{"compound": "ErCoSn", "space_group": "Pnma, orthorhombic", "method": "DFT-PBE", "lattice constant a [Å]": 7.188, "lattice constant b [Å]": 4.568, "lattice constant c [Å]": 7.305, "experimental value": "a = 7.102, b = 4.496, c = 7.446 Å (diffraction, on the paper's own axes)"}
{"compound": "Ge2SbS2I3", "space_group": "Cmcm, orthorhombic", "method": "rev-vdW-DF2", "lattice constant a [Å]": 4.144, "lattice constant b [Å]": 13.80, "lattice constant c [Å]": 15.76, "density [g/cm³]": 5.247, "mean distance to the nearest neighbour [Å]": 2.753}
{"compound": "IrPtSi4", "space_group": "P4/mmm, tetragonal", "method": "DFT-PBE", "lattice constant a [Å]": 4.079, "lattice constant c [Å]": 5.746, "density [g/cm³]": 8.679, "mean distance to the nearest neighbour [Å]": 2.483, "shortest distance from Si to its first shell of neighbours [Å]": 2.477, "longest distance from Si to its first shell of neighbours [Å]": 2.936}
{"compound": "ordered In0.2Ga0.8As0.5Sb0.5", "space_group": "Cm, monoclinic", "system": "+1% (001) biaxial strain", "method": "DFT-PBEsol", "lattice constant a [Å]": 34.92, "lattice constant b [Å]": 4.275, "lattice constant c [Å]": 7.252, "density [g/cm³]": 5.449, "mean distance to the nearest neighbour [Å]": 2.533, "shortest distance from As to its first shell of neighbours [Å]": 2.445}
{"compound": "LiNbCl6", "space_group": "R-3", "system": "-0.8% uniaxial strain along [0001]", "method": "DFT-PBEsol", "lattice constant a [Å]": 6.167, "lattice constant c [Å]": 16.61, "density [g/cm³]": 2.847, "mean distance to the nearest neighbour [Å]": 2.376, "shortest distance from Nb to its first shell of neighbours [Å]": 2.351, "longest distance from Nb to its first shell of neighbours [Å]": 2.351}
{"compound": "V3Fe8CdO16", "space_group": "Pmm2, orthorhombic", "method": "PBE+U", "lattice constant a [Å]": 6.161, "lattice constant b [Å]": 6.166, "lattice constant c [Å]": 8.599}
{"compound": "Fe3CoPt4Ni4", "space_group": "Pmm2", "system": "-1% uniaxial strain along [100]", "method": "DFT-PBE", "lattice constant a [Å]": 3.688, "lattice constant b [Å]": 3.776, "lattice constant c [Å]": 11.11, "density [g/cm³]": 13.32, "mean distance to the nearest neighbour [Å]": 2.564, "shortest distance from Fe to its first shell of neighbours [Å]": 2.490}
{"compound": "Ba3Hf3Al2N2", "space_group": "P-4m2", "method": "DFT-PBE", "lattice constant a [Å]": 4.814, "lattice constant c [Å]": 10.27, "density [g/cm³]": 7.184, "mean distance to the nearest neighbour [Å]": 2.561}
{"compound": "CoPt3Ge4", "space_group": "Pm, monoclinic", "system": "-1.6% (010) biaxial strain", "method": "DFT-PBE", "lattice constant a [Å]": 5.518, "lattice constant b [Å]": 3.756, "lattice constant c [Å]": 6.060, "density [g/cm³]": 12.36, "mean distance to the nearest neighbour [Å]": 2.447, "shortest distance from Pt to its first shell of neighbours [Å]": 2.417}
{"compound": "NbMoS4", "space_group": "P-6m2, hexagonal", "method": "PBE+D3(BJ)", "lattice constant a [Å]": 3.226, "lattice constant c [Å]": 11.97, "density [g/cm³]": 4.881, "mean distance to the nearest neighbour [Å]": 2.433, "shortest distance from Mo to its first shell of neighbours [Å]": 2.415, "longest distance from Mo to its first shell of neighbours [Å]": 2.415}
{"compound": "Ti4CN3", "space_group": "C2/m, monoclinic", "system": "+2.4% (001) biaxial strain", "method": "DFT-PBEsol", "lattice constant a [Å]": 10.16, "lattice constant b [Å]": 3.059, "lattice constant c [Å]": 5.115, "density [g/cm³]": 5.212, "mean distance to the nearest neighbour [Å]": 2.102, "shortest distance from N to its first shell of neighbours [Å]": 2.102}
{"compound": "NaCuO", "space_group": "I4/mmm, tetragonal", "method": "DFT-PBE", "lattice constant a [Å]": 8.889, "lattice constant c [Å]": 4.753, "density [g/cm³]": 3.626, "mean distance to the nearest neighbour [Å]": 2.029, "shortest distance from Na to its first shell of neighbours [Å]": 2.393, "longest distance from Na to its first shell of neighbours [Å]": 2.403, "experimental value": "a = 8.861, c = 4.666 Å (diffraction)"}